Calculated properties

According to DFT (PBE), CsScSeTe in Fmmm (on the lattice of CsAlSeTe) has a directionally averaged hole effective mass (harmonic mean) of 1.809 m_0.
At the PBE+U level, Na6Mn2O5 in P42/mnm shows a maximum atom-resolved spin moment of 3.980 μB.
According to DFT (PBE), NbCo2 in P6422 (under 4.5 GPa) has a mean atomic volume of 13 Å³ per atom. Experiment gives NbCo2 (Fd-3m) at ambient pressure a volume of 12.95 Å³/atom (diffraction).
According to DFT (PBEsol), Ba2SnTiO6 in P4/mmm (-3% biaxial strain in the (110) plane) has a lattice parameter a of 5.711 Å, a cell length c of 3.951 Å, a density of 6.932 g/cm³, a mean nearest-neighbour distance of 2.127 Å, a minimum first-shell distance around Sn of 1.975 Å and a maximum distance from Sn to its first-shell neighbors of 2.125 Å.
At the DFT-LDA level, a two-dimensional (2D) nanosheet of MgZnPI (in-plane uniaxial ε = +1%, ⊥ shortest lattice translation) (remark: without LO-TO splitting) shows an ω_max(Γ) of 436 cm⁻¹.
According to DFT-LDA, ScYN2 in P3m1 (at 3 GPa) has a mean atomic volume of 15 Å³ per atom.
According to HSE06@PBE, epsilon-gallium selenide has a calculated E_gap of 1.5 eV. When it is measured, the band gap is 2.0 eV (300 K).
According to DFT (PBE), FeNi2 in Cmmm (+1.5% (100) biaxial strain) has a net spin moment of 1.3 μB per atom. In the lab, unstrained FeNi2 (alloy, Fm-3m) shows a saturation moment per atom of 1.444 μB (2 K, SQUID).